Calculated properties

According to PET-OMat-S (machine-learned potential), NbSiC2 [P63mc, #186] has a shear modulus (Hill average) of 82.73 GPa, a Young's modulus (Hill average) of 216.1 GPa, an elastic constant C11 of 323.5 GPa, an elastic constant C12 of 113.0 GPa, an elastic constant C13 of 109.2 GPa and an elastic constant C33 of 361.9 GPa.
According to PET-OMAD-S+D3(BJ) (machine-learned potential), Al2Ga2PAs2Sb [Amm2, #38] (periodic 1/1 multilayer) has a shear modulus (Hill average) of 34.04 GPa, a Young's modulus (Hill average) of 87.55 GPa, a highest zone-centre vibration of the computed cell of 389.1 cm⁻¹, a Poisson's ratio (Hill average) of 0.286, a Vickers hardness (empirical estimate) of 5.140 GPa and a longitudinal speed of sound in a polycrystal of 5.022 km/s.
According to PET-OMat-S (machine-learned potential), Fe4Co2AgAu [Pmmm] (1 + 1 superlattice) has a shear modulus (Hill average) of 48.95 GPa and a Young's modulus (Hill average) of 128.6 GPa.
At the PET-OMat-S (machine-learned potential) level, SrNaInHg [P4/mmm, #123] (periodic 2/2 multilayer) shows a shear modulus (Hill average) of 7.30 GPa, a Young's modulus (Hill average) of 19.72 GPa, a Poisson's ratio (Hill average) of 0.351, a longitudinal speed of sound in a polycrystal of 2.328 km/s, a transverse speed of sound in a polycrystal of 1.115 km/s and an elastic Debye temperature of 120.0 K.
At the PET-OMAD-S+D3(BJ) (machine-learned potential) level, W4S4Se3Te [Pm] shows a shear modulus (Hill average) of 51.04 GPa, a Young's modulus (Hill average) of 126.0 GPa, a highest zone-centre vibration of the computed cell of 419.3 cm⁻¹ and a Poisson's ratio (Hill average) of 0.234.
At the PET-OMat-S (machine-learned potential) level, CoCu [P4/mmm, #123] (periodic 1/1 multilayer) shows a shear modulus (Hill average) of 51.53 GPa, a Young's modulus (Hill average) of 140.5 GPa, a Poisson's ratio (Hill average) of 0.363, a longitudinal speed of sound in a polycrystal of 5.185 km/s, a transverse speed of sound in a polycrystal of 2.404 km/s and an elastic Debye temperature of 358.1 K.
According to SevenNet-0 (machine-learned potential), Fe2CoPt3NiRh [Pmm2] (1 + 1 superlattice) has a shear modulus (Hill average) of 60.94 GPa, a Young's modulus (Hill average) of 163.2 GPa and a highest zone-centre vibration of the computed cell of 204.2 cm⁻¹.
At the SevenNet-l3i5 (machine-learned potential) level, Ni4Si3Ge [Pm] shows a shear modulus (Hill average) of 50.57 GPa and a Young's modulus (Hill average) of 138.3 GPa.
According to DFT (PBEsol), Th2N2BrCl [P21/m, #11] (periodic 2/2 multilayer) has a shear modulus (Hill average) of 44.35 GPa, a Young's modulus (Hill average) of 112.0 GPa, a Poisson's ratio (Hill average) of 0.262, a longitudinal speed of sound in a polycrystal of 4.011 km/s, a transverse speed of sound in a polycrystal of 2.276 km/s and an elastic Debye temperature of 279.3 K.
According to SevenNet-0 (machine-learned potential), B2TaNbO8 [I-4m2, #119] (periodic 1/1 multilayer) has a shear modulus (Hill average) of 138.9 GPa, a Young's modulus (Hill average) of 350.8 GPa, a highest zone-centre vibration of the computed cell of 935.8 cm⁻¹, a Poisson's ratio (Hill average) of 0.263, a longitudinal speed of sound in a polycrystal of 8.214 km/s and a transverse speed of sound in a polycrystal of 4.657 km/s.
According to SevenNet-0 (machine-learned potential), ScInGaAlO6 [R3, #146] (periodic 1/1 multilayer) has a shear modulus (Hill average) of 71.50 GPa, a Young's modulus (Hill average) of 187.3 GPa, an elastic constant C11 of 307.3 GPa, an elastic constant C12 of 147.2 GPa, an elastic constant C13 of 93.67 GPa and an elastic constant C33 of 227.8 GPa.
At the PET-MAD-S 1.6 (machine-learned potential) level, alpha-WSi2 shows a shear modulus (Hill average) of 176.9 GPa, a Young's modulus (Hill average) of 411.9 GPa, an elastic constant C11 of 379.8 GPa, an elastic constant C12 of 117.9 GPa, an elastic constant C13 of 89.94 GPa and an elastic constant C33 of 490.6 GPa. As measured, WSi2 (I4/mmm) has a shear modulus of 204 GPa, a Young's modulus of 468 GPa, a C11 of 442.8 GPa, a C12 of 121.7 GPa, a C13 of 81 GPa and a C33 of 552.3 GPa.
At the MACE-MPA-0 (machine-learned potential) level, MnFeW2Si4 [Pmc21, #26] (periodic 2/2 multilayer) shows a shear modulus (Hill average) of 66.24 GPa and a Young's modulus (Hill average) of 174.0 GPa.
At the PET-MAD-S 1.6 (machine-learned potential) level, CsSnICl2 [P4/mmm, #123] shows a shear modulus (Hill average) of 9.71 GPa, a Young's modulus (Hill average) of 25.30 GPa, an elastic constant C11 of 47.46 GPa, an elastic constant C12 of 15.83 GPa, an elastic constant C13 of 4.70 GPa and an elastic constant C33 of 48.29 GPa.
At the SevenNet-l3i5+D3(BJ) (machine-learned potential) level, HfZrTiSnO8 [P2, #3] (periodic 1/1 multilayer) shows a shear modulus (Hill average) of 40.70 GPa, a Young's modulus (Hill average) of 113.3 GPa, a highest zone-centre vibration of the computed cell of 813.8 cm⁻¹, a Poisson's ratio (Hill average) of 0.392, a longitudinal speed of sound in a polycrystal of 6.298 km/s and a transverse speed of sound in a polycrystal of 2.658 km/s.
At the PET-OMat-S (machine-learned potential) level, TiAlW4 [Cmmm, #65] (periodic 1/1 multilayer) shows a shear modulus (Hill average) of 81.27 GPa and a Young's modulus (Hill average) of 216.6 GPa.